Simulation summary

Within HSE06, In4PbTe7 (No. 31) is found to have a calculated band-gap energy of 2.16 eV.
Be2La2O5 (No. 15) was studied in HSE06, where its calculated band-gap energy equals 5.67 eV.
Within HSE06+D3, LiGe3AsTe5 (No. 160) is found to have a calculated band-gap energy of 0.58 eV.
Mg2BaO3 (No. 71) was studied in HSE06, where its calculated band-gap energy equals 4.70 eV.
Ba3Lu2O6 (I4/mmm) was studied in an optimally tuned hybrid with spin-orbit coupling, where its calculated band-gap energy equals 4.64 eV.
W8ZnBa7O32 (No. 82) (no spin) was studied in B3LYP, where its calculated band-gap energy equals 5.87 eV.
Sn8ZrHf7F48 (No. 225) was studied in r2SCAN0, where its calculated band-gap energy equals 6.72 eV.
In the lab, ThNF (R-3m) shows a band gap of 3.0 eV (approximate experimental value). Within HSE06, ThNF (No. 166) is found to have a calculated band-gap energy of 3.29 eV.
BiPtY (No. 216) was studied in HSE06 with spin-orbit coupling, where its calculated band-gap energy equals 0.00 eV.
Within r²SCAN, Cu3Ba2 (No. 63) is found to have a calculated band-gap energy of 0.00 eV.
Within HSE06, SnTiO4 (No. 113) is found to have a calculated band-gap energy of 3.53 eV.
Within HSE06, Al8FeBe7Si8N24 (No. 1) is found to have a calculated band-gap energy of 3.50 eV.
GaAgTeS (No. 9) was studied in an optimally tuned hybrid with spin-orbit coupling, where its calculated band-gap energy equals 1.85 eV.
Mg2SnGeN4 (Pmn21) was studied in r2SCAN+rVV10, where its calculated band-gap energy equals 1.94 eV.
Experiment gives CaS (Fm-3m) a band gap of 4.43 eV (NaCl structure, 2 K, indirect, X-Gamma). Within HSE06, rock-salt CaS (No. 225) is found to have a calculated band-gap energy of 3.41 eV.
Tl2PbZrS4 (C2/c) was studied in G0W0 with spin-orbit coupling, where its calculated band-gap energy equals 1.53 eV.